Computed values

- R8 Ge (space group R-3), +0.8% biaxial strain in the (0001) plane: MACE-MPA-0 (machine-learned potential) V/N 21.7 Å^3/atom; vs experimental value: unstrained Ge (Fd-3m): volume 22.64 Å³/atom (298 K, diffraction)
- Bi3 Sb2 Te5 (space group R-3m), pressurized to 4.5 GPa: PBEsol (V − V0)/V0 -7.975 %
- ordered In1.5Al0.5O3 (space group R-3), ordered R3 structure with 12% unlike-atom pairs: PBEsol (remark: doubtful) harmonic mean of the directional hole effective masses 1.375 m₀
- Hf1 O8 Si3 (space group Immm): PBEsol conduction-band effective mass 0.80 m₀
- TiSiC2 (space group P3m1): PBEsol density 3.583 g cm⁻³, average nearest-neighbour interatomic distance 1.929 Å, lattice constant a 3.190 Å, unit-cell parameter c 21.03 Å, average of the 4 shortest interatomic distances from the Ti site 2.002 Å
- Ca1 H8 Mg3 (space group Immm), pressurized to 4.5 GPa: PBEsol calculated minimum direct band gap 3.035 eV
- Ge1 O6 Si2 (space group C2), (001) biaxial strain, ε∥ = +2%, ε⊥ = 0: PBE conduction-band effective mass 0.55 m₀
- O6 Pb2 Ti1 V1 (space group Pmm2): LDA lattice constant a 3.847 Å, lattice parameter b 7.697 Å, unit-cell parameter c 3.848 Å, density 8.879 g cm⁻³, average nearest-neighbour interatomic distance 2.066 Å